According to vdW-DF3-opt1, CsCN (space group Pmmn, orthorhombic) (remark: without LO-TO splitting) has a highest optical phonon frequency at Γ of 2072 cm^-1.
At the DFT (PBEsol) level, Ba2Si3O8 (space group P2_1, monoclinic) (+0.75% biaxial strain in the (001) plane) (remark: without LO-TO splitting) shows a highest optical phonon frequency at Γ of 1130 cm^-1.
At the MACE-MPA-0 (machine-learned potential) level, Mn2Fe5Ni3 (space group P2/m, monoclinic) (remark: without LO-TO splitting) shows a highest optical phonon frequency at Γ of 269 cm^-1.
At the SevenNet-0 (machine-learned potential) level, V6MnRu (space group P4/mmm) (remark: without LO-TO splitting) shows a highest optical phonon frequency at Γ of 254 cm^-1.
At the DFT (PBEsol) level, CuMoO4 (space group Cmcm, orthorhombic) (remark: without LO-TO splitting) shows a highest optical phonon frequency at Γ of 939 cm^-1.
According to DFT (PBEsol), CaC2 (space group I4/mmm) (at 8 GPa) (remark: without LO-TO splitting) has a highest optical phonon frequency at Γ of 1882 cm^-1. In experiments on CaC2 (I4/mmm) at ambient pressure, the highest zone-centre phonon is 1858 cm⁻¹ (Raman).
At the SevenNet-l3i5 (machine-learned potential) level, Cu2MoO4 (space group Fd-3m, cubic) (remark: without LO-TO splitting) shows a highest optical phonon frequency at Γ of 756 cm^-1.
According to PET-OMat-S (machine-learned potential), Pt5NiSnSi2 (space group I-4m2, tetragonal) (remark: without LO-TO splitting) has a highest optical phonon frequency at Γ of 382 cm^-1.
At the PET-OMat-S (machine-learned potential) level, Pb2CdS3 (space group Immm, orthorhombic) (remark: without LO-TO splitting) shows a highest optical phonon frequency at Γ of 219 cm^-1.
According to HSE06 hybrid DFT, TaVW6 (space group Cmmm, orthorhombic) (remark: without LO-TO splitting) has a highest optical phonon frequency at Γ of 290 cm^-1.
According to PET-MAD-S 1.6 (machine-learned potential), PbZn4S3Se2 (space group I-4m2, tetragonal) (remark: without LO-TO splitting) has a highest optical phonon frequency at Γ of 315 cm^-1.
At the DFT (PBEsol) level, Mn4Si7 (space group P-4c2, tetragonal) (+0.8% uniaxial strain along [001]) (remark: without LO-TO splitting) shows a highest optical phonon frequency at Γ of 539 cm^-1.